Calculated properties

KSbS₂ (R3̄m) by PBE → volume 27 Å³/atom
LaFeTe₃ (Pm3̄m) by PET-OMat-S (machine-learned potential) → volume 28 Å³/atom
NaBiSe2 (R-3m) by PBEsol → volume 26 Å³/atom
Ga₄Al₄N₇P (Cm) by PBEsol → volume 12 Å³/atom
MgSn₃O₄ (P4mm) by rev-vdW-DF2 → volume 18 Å³/atom
LaYAl₂O₆ (P4/mmm), +1.5% (001) biaxial strain by PBE → volume 11 Å³/atom
NiAl₄ (C2/m) by PBE → volume 15 Å³/atom
CuAu-ordered GaP₀.₅As₀.₅ (P4̄m2) by PET-OMAD-S (machine-learned potential) → volume 21 Å³/atom
PdBrCl (Cc), +2% axial strain in the [100] direction by rev-vdW-DF2 → volume 25 Å³/atom
ScPb2NbO6 (Amm2) by PBEsol → volume 14 Å³/atom
Cd₂SnSe₃ (P3̄m1) by PBE → volume 25 Å³/atom
C15 MgZn2 (Fd-3m) by r2SCAN+SOC → volume 16 Å³/atom; vs experiment: MgZn2 (P63/mmc): volume = 16.23 Å³/atom (diffraction)
ordered Si₀.₅Ge₀.₂₅Sn₀.₂₅ (P4̄m2) by r2SCAN → volume 24 Å³/atom
LuBiAl₂O₆ (R3), +1.2% (0001) biaxial strain by PBE → volume 11 Å³/atom
Co₉Cu₅ (P3m1), -0.8% (0001) biaxial strain by PET-OMat-S (machine-learned potential) → volume 11 Å³/atom
PbHgS2 (R-3m), at 1 GPa by LDA → volume 22 Å³/atom
TiMoCN (Cm), -2.4% (001) biaxial strain by SevenNet-0 (machine-learned potential) → volume 11 Å³/atom
Ba2ZrTiO6 (P4mm), -1.5% biaxial strain in the (001) plane by PBEsol → volume 13 Å³/atom
Sc4GaN5 (I4/mmm) by PET-MAD-S 1.6+D3(BJ) (machine-learned potential) → volume 11 Å³/atom
wurtzite GaP, -2.4% axial strain in the [0001] direction by r2SCAN → volume 20 Å³/atom; vs experiment: unstrained GaP (F-43m): volume = 20.24 Å³/atom (diffraction)
2H-LiNbS₂ by PBE → volume 16 Å³/atom; vs experiment: volume = 15.49 Å³/atom (diffraction)
TaRu₃ (Pm3̄m), +1.5% axial strain in the [110] direction by vdW-DF-C09 → volume 14 Å³/atom
PbSiGe2 (Cm), P1 order with 50% unlike pairs by r2SCAN → volume 26 Å³/atom
ZrMoS4 (P-6m2), +0.8% uniaxial strain along [0001] by PBE+D3(BJ) → volume 19 Å³/atom
Ta₂O₅ (Cmmm), -1.5% axial strain in the [001] direction by RPBE → volume 14 Å³/atom; vs experiment: unstrained Ta2O5 (Pmmm): volume = 12.73 Å³/atom (diffraction)
ZB InAs, +1.2% (111) biaxial strain by CHGNet 0.3.0 (machine-learned potential) → volume 30 Å³/atom; vs experiment: unstrained InAs (F-43m): volume = 27.79 Å³/atom (diffraction)
Ga₆P₅As (P4̄m2) by GFN1-xTB (tight binding) → volume 23 Å³/atom
YAl4N5 (C2/m) by r2SCAN → volume 10 Å³/atom
AlSn₂N (P6₃/mmc) by PET-OMAD-S (machine-learned potential) → volume 18 Å³/atom
V₂InC (P6₃/mmc) by SevenNet-l3i5 (machine-learned potential) → volume 13 Å³/atom
ordered Cd₀.₅Zn₀.₅O (P6̄m2) by PBE → volume 14 Å³/atom
Sr₃ZrTi₂O₉ (P3̄m1), -0.75% (112̄0) biaxial strain by PET-OMAD-S (machine-learned potential) → volume 12 Å³/atom